DFT results

C₇H₁₀N₆O₈S (#2)
functional: r2SCAN+rVV10 shifted to the HSE06 gap
refractive index at long wavelengths: 1.92
electronic permittivity: 3.67
refractive index at 589 nm: 2.05
birefringence at long wavelengths: 0.601
birefringence at 589 nm: 0.753
onset of direct absorption at 1 per μm: 2.68 eV

NaBa3Ru2O9 (P63/mmc)
functional: DFT (r2SCAN)
interband ε2 (0.5 eV): 11
interband ε2 (0.75 eV): 0.45
interband ε2 (1 eV): 0.11
interband ε2 (1.25 eV): 1.1
interband ε2 (1.5 eV): 2.2
interband ε2 (2 eV): 0.97

ZrNb6Sn6 (P6/mmm)
functional: DFT (r2SCAN)
elastic constant (C11): 248 GPa
elastic constant (C12): 84.7 GPa
elastic constant (C13): 49.9 GPa
elastic constant (C33): 212 GPa
elastic constant (C44): 75.1 GPa

Ba2La3NpN6 (C2/m)
functional: DFT (r2SCAN)
formation energy: -1.28 eV per atom

Y3Pd2Sn3 (P-62m), 119Sn Mössbauer spectrum
functional: DFT (r2SCAN)
isomer shift against CaSnO3 or SnO2 (Sn): 1.99 mm/s
quadrupole splitting (Sn): 0.95 mm/s
field gradient Vzz (Sn): -11.3 ×10²¹ V/m²
field gradient's asymmetry (Sn): 0.31

Ga2NpCl6 (P42/mnm)
functional: r2SCAN+U
net magnetic moment: 0.00 μB per atom

ZrWMoO8 (P3m1)
functional: r2SCAN+rVV10
electron mass (in the ab plane): 0.72 m_e
electron mass (along c): 6.9 m_e

AuSr₂N (#166)
functional: DFT (r2SCAN)
volume: 24.2 Å³ per atom
observed: AuSr2N (Cmcm): volume = 23.61 Å³/atom (diffraction)

TiHoSi (#129)
functional: DFT (r2SCAN)
absorption of a small sphere in water (400 to 700 nm): 14 μm²/μm³
absorption of a small sphere in water (700 to 1350 nm): 5.6 μm²/μm³

C16H10Cu3N7S3 (P1)
functional: r2SCAN+rVV10
electron mass (at 5° from a): 9.3 m_e
electron mass (at 13° from c): 15 m_e
electron mass (at 14° from the normal to the ac plane): 26 m_e

Zr₂HfCa₃As₆ (#12)
functional: DFT (r2SCAN)
reflectance (450 nm): 27 %
reflectance (550 nm): 41 %
reflectance (633 nm): 47 %
reflectance (650 nm): 47 %

Zr₂Li₃NaS₆ (#12)
functional: DFT (r2SCAN)
mean electron effective mass: 0.74 electron masses

Ti₅Si₂Te₂ (#64)
functional: DFT (r2SCAN)
nearest neighbours (Si–Si): 2.42 Å
nearest neighbours (Ti–Si): 2.56 Å
nearest neighbours (Ti–Te): 2.78 Å

Ru₃Zr₅ (#123)
functional: DFT (r2SCAN)
reflectance (450 nm): 56 %
reflectance (550 nm): 56 %
reflectance (633 nm): 53 %
reflectance (650 nm): 53 %

CoCuF₄ (#65)
functional: r2SCAN+U shifted to the HSE06 gap
onset of direct absorption at 1 per μm: 4.03 eV
theoretical onset above band gap: 1.00 eV
onset of direct absorption at 10 per μm: 5.30 eV
direct absorption at 589 nm: 0.00 per μm
efficiency of an ideal solar cell 0.5 μm thick by direct absorption: 0.1 %

Mg₂YS₃ (#164)
functional: DFT (r2SCAN)
volume: 18.9 Å³ per atom